DFT results

| crystal | space group | system | measured | theory | remark | result |
|---|---|---|---|---|---|---|
| ordered W0.5Mo0.5 | Cmmm | +2.4% biaxial strain in the (100) plane, other dimensions held | - | LDA | - | density of states within about 0.2 eV of the Fermi level 0.568 states/eV per atom; mean Fermi velocity 7.522 10⁵ m/s; energy relative to the unstrained cell 35.96 meV/atom; mean in-plane stress, positive in tension 15.85 GPa |
| rock-salt SrSe | - | - | volume 30.23 Å³/atom (diffraction) | PET-MAD-S 1.6 (machine-learned potential) | - | volume 30.8 Å³/atom |
| Al2TaNbO8 | Cm | - | - | PBEsol | - | hole mass (harmonic mean over directions) 2.704 m_e |
| Li5VP2O9 | I4/mcm | +1% biaxial strain in the (100) plane | - | PBE+U | - | net magnetic moment 0.12 μB/atom |
| Mg5ZnTe6 | P31m | - | - | PBE | - | mean electron effective mass 0.17 m_e |
| TiVO4 | Cmmm | - | - | PBE | doubtful: it includes the strain energy of another functional's geometry | formation energy -2.74 eV/atom |
| MoSSe | - | sheet, +1% biaxial strain in its plane | - | HSE06@PBE | doubtful | ionization energy 5.39 eV |
| CuZnO2 | P4/mmm | - | - | PBE | - | computed band gap 0.00 eV |
| TaNBr | P-3m1 | +1.5% biaxial strain in the (0001) plane | - | PBE+D3(BJ) | - | strain normal to the (0001) plane -0.646 % |
| AlN | F-43m | +1.5% uniaxial strain along [111], other dimensions held | - | MEAM (force field) | - | energy relative to the unstrained cell 2.641 meV/atom; uniaxial stress, positive in tension 5.370 GPa |
| ordered Sc0.5Al0.5N | P4/mmm | -0.8% biaxial strain in the (110) plane | - | PBE | - | volume 10.1 Å³/atom |
| NbSiC2 | P3m1 | +2% biaxial strain in the (0001) plane, other dimensions held | - | PET-MAD-S 1.6 (machine-learned potential) | - | energy relative to the unstrained cell 12.55 meV/atom; mean in-plane stress, positive in tension 7.957 GPa |